Computed values

Neutral interstitial O (O$_{i}$) in Ti$_2$MoSi$_6$ [C222] (vs. pure elements, 36 atoms/cell) was studied in r²SCAN, where its defect formation enthalpy ΔH$_f$ equals -0.42 eV.
Within GGA-PBE, a (100)-oriented CoCrSi$_2$ surface [P2$_1$] (9.1 Å thin film) is found to have a density of states within about 0.2 eV of the Fermi energy of 0.771 states/eV per atom, a spin polarisation in the vicinity of the Fermi level of 15.63 % and a largest single-site spin moment (m$_{max}$) of 1.411 μ_B.
Within GGA-PBEsol, a (100)-oriented LaMnAs surface [P4/nmm] (4.0 Å thin film) is found to have a calculated bandgap of 0.00 eV.
rucklidgeite (PbBi$_2$Te$_4$) was studied in HSEsol, where its calculated bandgap equals 0.90 eV. As measured, it has a band gap of 0.23 eV (an indirect gap, at 17 K, by angle-resolved photoemission, on a single crystal).
VMoC [I$\bar{4}$m2] was studied in GGA-PBEsol, where its cell length a equals 4.155 Å, its c equals 8.065 Å, its density equals 7.582 g cm⁻³, its mean NN distance equals 1.994 Å and its shortest interatomic distance equals 1.993 Å.
a (0001)-oriented ReRu$_3$ surface [P6$_3$/mmc] (4.3 Å thin film) was studied in RPBE, where its work function Φ equals 4.51 eV.
I substituting for Te in a sheet of BiSbSe2Te (1 in 7) was studied in DFT-LDA (remark: doubtful: it includes the strain energy of another functional's geometry), where its substitution energy equals -0.07 eV.
A two-dimensional (2D) nanosheet of Pb$_2$Ge$_2$SSe$_2$Te was studied in GGA-PBE, where its calculated bandgap equals 1.14 eV.
A thin (0001)-oriented layer of CrSn$_2$ (film thickness ~10 Å) was studied in GGA-PBEsol, where its density of states within about 0.2 eV of the Fermi energy equals 0.806 states/eV per atom, its spin polarisation in the vicinity of the Fermi level equals 5.15 % and its largest single-site spin moment (m$_{max}$) equals 3.361 μ_B.
Within PBE+D3, a two-dimensional (2D) nanosheet of BiSb$_3$Te$_6$ is found to have a VBM depth below vacuum of 5.05 eV.
Substitutional Ga on the Hg site (Ga$_{Hg}$) in ordered Cd$_{0.5}$Hg$_{0.5}$S [R3m] (1 of 7 replaced) was studied in GGA-PBE, where its cell length a equals 4.214 Å, its c equals 20.49 Å, its mean distance between the dopant and its 4 nearest neighbours equals 2.346 Å and its per-atom volume change ΔV/V$_0$ equals -0.688 %.
A (110)-oriented surface of rubidium hexafluoronickelate(IV) [Fm$\bar{3}$m] (5.9 Å thin film) was studied in GGA-PBE, where its electron affinity (EA) equals 5.85 eV.